Computed values

L10 AuCu was studied in CHGNet 0.3.0 (machine-learned potential), where its bulk modulus equals 136 GPa. As measured, AuCu (alloy, Fm-3m) has a bulk modulus of 163 GPa ((C11+2C12)/3 from measured elastic constants).
Within SCAN, ZrO2 in Pbcn is found to have a mean electron effective mass of 1.61 electron masses.
Within PBE+D3, ordered In₀.₅Ga₀.₅Sb in Cm (Cm order) (remark: doubtful: it includes the strain energy of another functional's geometry) is found to have an energy relative to the P1 order of 6.103 meV/atom.
HfCrN₂ in P4/mmm was studied in r2SCAN meta-GGA (remark: doubtful: it includes the strain energy of another functional's geometry), where its formation energy equals -1.4 eV per atom.
LuBiAl₂O₆ in P4/mmm (at 10 GPa) was studied in MACE-MPA-0+D3(BJ) (machine-learned potential), where its lowest optical phonon at the zone centre (negative if imaginary) equals -256.9 cm⁻¹.
Within DFT (PBEsol), FeCo₆Pt in P4/mmm (-1.5% biaxial strain in the (110) plane) is found to have a lattice constant a of 3.555 Å, a lattice constant c of 7.002 Å, a density of 11.35 g/cm³, a mean distance to the nearest neighbour of 2.459 Å, a shortest distance from Pt to its first shell of neighbours of 2.480 Å and a longest distance from Pt to its first shell of neighbours of 2.547 Å.
Ga₄As₂N₃Sb₃ in Cm was studied in DFT (PBEsol) (remark: doubtful), where its density of states within about 0.4 eV of the Fermi level equals 0.253 states/eV per atom.
GaAlN2 in P3m1 (+1.6% biaxial strain in the (0001) plane, other dimensions held) was studied in r2SCAN meta-GGA, where its mean distance to the nearest neighbour equals 1.927 Å, its shortest distance from Al to its first shell of neighbours equals 1.903 Å and its longest distance from Al to its first shell of neighbours equals 1.933 Å.
1T-tin diselenide was studied in PBE+D3, where its lowest optical phonon at the zone centre (negative if imaginary) equals 119.5 cm⁻¹.
Within DFT (PBEsol), GeSi2N4 in Pm is found to have a calculated band gap of 3.6 eV.
Within MACE-MPA-0 (machine-learned potential), Mg₂Sn₂SiO₈ in C2/m is found to have a bulk modulus of 105 GPa.
β-tridymite SiO2 in P63/mmc (-1.6% biaxial strain in the (10-10) plane) was studied in r2SCAN meta-GGA, where its mean in-plane stress, positive in tension equals -3.926 GPa.
ordered W₀.₆Mo₀.₄N in P-6m2 (+1.6% uniaxial strain along [11-20]) was studied in PET-MAD-S 1.6 (machine-learned potential), where its volume equals 10 Å³ per atom.
Sn₃GeSi₂ in P3m1 (-0.5% biaxial strain in the (10-10) plane) was studied in GFN1-xTB (tight binding), where its volume equals 28 Å³ per atom.
ordered TiGa₀.₂₅Al₀.₇₅ in Pmmm (+1.5% biaxial strain in the (010) plane) was studied in r2SCAN meta-GGA (remark: doubtful: it includes the strain energy of another functional's geometry), where its energy relative to the unstrained cell equals 8.365 meV/atom.
CsCl-type LiAg in Pm-3m was studied in DFT (PBEsol), where its volume equals 15 Å³ per atom. When LiAg (Pm-3m) is measured, the volume is 15.90 Å³/atom (diffraction).
NbSe₂Br₂ in C2/m (+3.6% biaxial strain in the (001) plane) was studied in SevenNet-l3i5+D3(BJ) (machine-learned potential), where its energy relative to the unstrained cell equals 15.14 meV/atom and its mean in-plane stress, positive in tension equals 2.469 GPa.
Within DFT (PBEsol), β-manganese dioxide (-2.4% biaxial strain in the (001) plane) is found to have a net magnetic moment of 0.0 μB per atom.
ordered Mg₀.₇₅Zn₀.₂₅F₂ in Imm2 was studied in SevenNet-l3i5 (machine-learned potential), where its formation energy equals -3.3 eV per atom.
ordered Cd₀.₅Hg₀.₅Se in P-4m2 (on the lattice of ZnHgSe2) was studied in HSEsol, where its calculated band gap equals 0.8 eV.
HfZr3O8 in P-4m2 (+0.8% uniaxial strain along [110]) was studied in r2SCAN meta-GGA, where its mean transverse strain equals -0.157 %.
Nb2S3Se in P3m1 was studied in rev-vdW-DF2, where its density equals 4.981 g/cm³, its mean distance to the nearest neighbour equals 2.498 Å, its lattice constant a equals 3.355 Å, its lattice constant c equals 12.35 Å and its mean distance from the Nb site to its 6 nearest neighbours equals 2.510 Å.
gallium nitride (GaN) (-0.5% biaxial strain in the (0001) plane) was studied in DFT (PBEsol), where its volume equals 11 Å³ per atom. When unstrained GaN (P63mc) is measured, the volume is 11.52 Å³/atom (diffraction).
Li4Tl3GaSe8 in R3m was studied in DFT (PBE), where its formation energy equals -0.6 eV per atom.
Mg₂HgS₂Se in Cm was studied in DFT-LDA, where its lowest optical phonon at the zone centre (negative if imaginary) equals 41.61 cm⁻¹, its mean electronic relative permittivity equals 5.794 and its long-wavelength refractive index (mean over directions) equals 2.407.
Within vdW-DF, Cs₂SiBrI₅ in I4mm is found to have a mean electron effective mass of 0.34 electron masses.
Within DFT (PBE), In₂GaP₃ in Cc is found to have a formation energy of -0.3 eV per atom.
BeCd₂HgS₄ in Pmm2 was studied in DFT (PBEsol) (remark: doubtful), where its hole mass (harmonic mean over directions) equals 0.347 m_e.
Within DFT (PBEsol), BaPbPBr in Pmm2 is found to have a volume of 43 Å³ per atom.
Within r2SCAN meta-GGA, TlAsI₄ in Cmmm (remark: doubtful: it includes the strain energy of another functional's geometry) is found to have a formation energy of -0.4 eV per atom.
Within PET-MAD-S 1.6 (machine-learned potential), Al3NPAs in Imm2 is found to have an elastic Debye temperature of 551.9 K.
Ag3Cu3Sn2 in Pmm2 (-1% biaxial strain in the (001) plane) was studied in DFT-LDA (remark: doubtful), where its energy relative to the unstrained cell equals 1.414 meV/atom.